Simulation summary

At the HSE06 level, the BaAl2Ti2O8 (10-11) surface (space group #147) (12.3 Å thin film) shows an electron affinity of 1.73 eV.

At the HSE06 level, the ZrNbCAs (11-20) surface (space group #164) (6.7 Å thin film) shows a density of states within about 0.2 eV of the Fermi level of 0.300 states/eV per atom.

According to PET-OMat-S (machine-learned potential), the (11-20) surface of Sc4Pt3Ga (space group R-3m) (9.3 Å film) has a surface energy of 1.07 J/m².

According to SevenNet-0 (machine-learned potential), Cu2SnTe3 (space group #9) has a volume of 29.5 Å³ per atom.

At the r2SCAN+D3(BJ)-ATM level, the AlGeO3 (11-20) surface (space group #162) (4.8 Å thin film) shows a calculated smallest direct gap of 2.556 eV.

Experiment gives GeSe (Pnma) an electron affinity of 4.27 eV (ionisation energy less the band gap). At the MS-PBEl level, the (010) surface of GeSe (space group Imm2) (15.8 Å film) shows an electron affinity of 4.27 eV.

According to PBEsol+D3(BJ), the (10-10) surface of Cs3F2Cl (space group P-3m1) (7.6 Å film) (remark: doubtful: it includes the strain energy of another functional's geometry) has a surface energy of 0.45 J/m².

According to HSE06, CuInSn (space group #129) has a calculated band gap of 0.00 eV.

According to r2SCAN, Ga4NP2As (space group Cm) has a lattice constant a of 12.30 Å, a lattice constant b of 3.734 Å, a lattice constant c of 6.463 Å, a density of 4.888 g/cm³, a mean distance to the nearest neighbour of 2.174 Å and a β of the conventional cell of 100.5 °.

At the r2SCAN level, a substitutional Pd impurity at the Pt site (Pd_Pt) (site 1 of 4) in Mg2ZrPt9 (space group #123) (on 1 of 18 sublattice sites) shows a density of states within about 0.4 eV of the Fermi level of 0.666 states/eV per atom.

According to PET-OMat-S (machine-learned potential), PdNi2 (space group P-3m1) has a lowest optical phonon at the zone centre (negative if imaginary) of 59.73 cm⁻¹.

At the mBEEF level, PbZrO3 (space group #55) (remark: doubtful: it includes the strain energy of another functional's geometry) shows a formation energy of -2.70 eV per atom.

According to LDA+U, the Li3SbNi2O6 (010) surface (space group #12) (4.5 Å thin film) has a net magnetic moment of 0.33 μB per atom.

At the r2SCAN level, the (010) surface of Cu2GeO3 (space group Cc) (15.9 Å film) (remark: doubtful: the cells may differ in a second way, such as a distortion that only some of them made, so their differences needn't come from the stated change) shows an ionization potential of 5.50 eV.

According to HISS+SOC, the BaTlAs (11-20) surface (space group #156) (9.2 Å thin film) has a calculated smallest direct gap of 1.153 eV.

According to HISS, the CsVCl6 (110) surface (space group #216) (10.6 Å thin film) has a calculated band gap of 2.51 eV.